Computed values

With r²SCAN, of the electrons alone, at long wavelengths, we obtain for InTlCl2 (Fm-3m, No. 225) a birefringence of 0.000 and an index of refraction of 2.413. Calculations on Na5CrP2O8F2 (P-3, No. 147) with r²SCAN+U (remark: the magnetic order is undecided) yield a maximum local magnetic moment of 2.41 μ_B and a net magnetization of 0.16 T. With HSE06 with spin-orbit coupling, we obtain for CdZrAs2O8 (I-4m2, No. 119) a valley splitting at the valence band maximum (HSE06) of 0.000 meV. Calculations on LaHSe (P63/mmc, No. 194) with DFT-r2SCAN yield a mass density of 6.12 g/cm3, an energy relative to competing phases of -101 meV per atom and a cohesive energy of 4.69 eV/atom. Calculations on L12 scandium trialuminide (Pm-3m, No. 221) with PBEsol, fully quasi-harmonic yield a mean linear thermal expansion coefficient at 300 K (full QHA, PBEsol) of 13.7 ×10⁻⁶ K⁻¹. Experimentally, it has a linear thermal expansion coefficient of 16 10⁻⁶/K (polycrystal, 298 to 1173 K, push-rod dilatometry). Calculations on RbTl2TaSe4 (I-42m) with r²SCAN+rVV10 yield an E_f of -0.90 eV/atom. With a fit to the RPA's screening (on r²SCAN's bands), we obtain for Cd3MgLiP3 (Cm, No. 8) a screening wave vector of 1.20 Å⁻¹. With r²SCAN+rVV10, we obtain for LiNbRhGa (F-43m) an E_f of -0.56 eV/atom. With r²SCAN+rVV10, we obtain for Zr2CTe2 (P-3m1, No. 164) a mass density of 6.78 g/cm3, an energy relative to competing phases of 127 meV per atom, a cohesive energy of 5.86 eV/atom and a DOS at EF of 0.67 per eV per atom. With DFT-PBE, we obtain for KPo (P63/mmc, No. 194) a net magnetic moment μ of 0.00 μB per atom. With linear response in PBEsol, we obtain for zirconium silicon sulfide (ZrSiS) (R-3m, No. 166) a λep of 0.41. With isotropic Eliashberg theory in PBEsol, we obtain for AuSr2Ba (R-3m, No. 166) a superconducting transition temperature from isotropic Eliashberg theory of 0.0 K. With DFT-r2SCAN, we obtain for ZnIn2Te4 (I-4) an E_f of -0.51 eV/atom. With DFT-r2SCAN, we obtain for ordered In0.5Ga0.5N (Pna21, No. 33) a high-frequency dielectric constant ε∞ (r2SCAN) of 6.65. With DFT-HSE06, we obtain for Cs2AgScCl6 (Fm-3m) a calculated direct band gap of 4.91 eV. With DFT-PBEsol, we obtain for Sn2Ag2K (I4/mmm, No. 139) (wavelength: 633, thickness: 10) an absolute reflectance anisotropy between polarizations at 633 nm of 16 points and a redness minus yellowness (a* − b*) of 14.